DFT results

formula & symmetry & case & theory & average volume per atom [Å³/atom] & experimental value \\
\hline
Zr$_{2}$NbSi$_{2}$ & P4/mbm & - & DFT-r2SCAN & 17.8 & - \\
Ni$_{7}$PdGe$_{8}$ & P$\bar{1}$ & - & DFT-r2SCAN & 13.7 & - \\
paraguanajuatite (Bi$_{2}$Se$_{3}$) & - & - & r²SCAN+rVV10 & 29.1 & volume = 28.38 Å³/atom (diffraction) \\
Dy2NiSi2 & C2/m & - & DFT-r2SCAN & 18.7 & - \\
SnW$_{2}$O$_{8}$ & P2/c & - & DFT-r2SCAN & 12.3 & - \\
Mg4GeN4 & P-1 & - & DFT-r2SCAN & 11.5 & - \\
orthorhombic inverse perovskite Sr$_{3}$SiO & - & - & DFT-HSE06 & 25.6 & volume = 25.54 Å³/atom (diffraction) \\
SiSeS & P2$_{1}$/c & - & r²SCAN+D4 & 24.9 & - \\
Sr$_{3}$Ga$_{3}$NbSi$_{2}$O$_{14}$ & P321 & - & DFT-HSE06 & 13.2 & - \\
MgTa$_{2}$O$_{6}$ & Pnma & - & DFT-HSE06 & 11.8 & MgTa2O6 (P42/mnm): volume = 11.38 Å³/atom (diffraction) \\
HgCd$_{2}$Se$_{3}$ & Cc & - & r²SCAN+rVV10 & 28.6 & - \\
HfTi$_{2}$N$_{4}$ & Cmcm & - & DFT-r2SCAN & 10.3 & - \\
Tb$_{2}$(CN$_{2}$)NBr & Cmmm & - & DFT-r2SCAN & 16.2 & - \\
Mg$_{2}$ZrIn$_{4}$ & I4/mmm & - & DFT-r2SCAN & 22.9 & - \\
Sc$_{3}$Fe$_{7}$B$_{2}$ & P6$_{3}$/mmc & - & DFT-r2SCAN & 12.7 & - \\
Er$_{2}$CuAl & P4/mmm & - & DFT-r2SCAN & 21.2 & - \\
Cs$_{2}$Hf$_{3}$Se$_{6}$ & C2/m & - & r²SCAN+rVV10 & 29.1 & - \\
ScSbS3 & Pnma & - & r²SCAN+rVV10 & 23.0 & - \\
Ba$_{3}$Rh & P$\bar{3}$1m & - & r²SCAN+rVV10 & 48.1 & - \\
Ba$_{4}$O$_{3}$ & R$\bar{3}$m & - & r²SCAN+rVV10 & 25.8 & - \\
NiPd$_{3}$Si$_{4}$ & P2$_{1}$/m & - & DFT-r2SCAN & 14.1 & - \\
CuIn$_{2}$Se$_{4}$ & I$\bar{4}$ & - & r²SCAN+rVV10 & 25.7 & - \\
GaCrSe$_{3}$ & Pnma & - & DFT-r2SCAN & 24.1 & volume = 23.41 Å³/atom (diffraction) \\
zincblende InAs & - & - & HSEsol & 27.6 & volume = 27.79 Å³/atom (diffraction) \\
NaGdTi2O6 & Pmc21 & - & r²SCAN+U & 11.2 & - \\
Li$_{2}$TeO$_{4}$ & P4$_{1}$22 & - & DFT-r2SCAN & 10.8 & volume = 10.82 Å³/atom (diffraction) \\
Ag$_{3}$SnP$_{7}$ & P2$_{1}$/m & - & DFT-r2SCAN & 20.1 & volume = 19.82 Å³/atom (diffraction) \\
ZrGeO$_{4}$ & Cmmm & - & DFT-r2SCAN & 11.1 & ZrGeO4 (I41/a): volume = 10.41 Å³/atom (diffraction) \\
SmNi4P2 & P42/mnm & - & DFT-r2SCAN & 13.0 & SmNi4P2 (Pnnm): volume = 13.60 Å³/atom (diffraction) \\
Al4SiC4 & Pnma & - & r²SCAN+rVV10 & 11.1 & Al4SiC4 (P63mc): volume = 11.20 Å³/atom (298 K, diffraction) \\
Sr3Si2As4 & C2/c & - & DFT-r2SCAN & 27.1 & volume = 26.78 Å³/atom (diffraction) \\
Pd$_{3}$Bi$_{2}$Se$_{2}$ & C2/m & spin polarization neglected & r²SCAN+rVV10 & 21.8 & - \\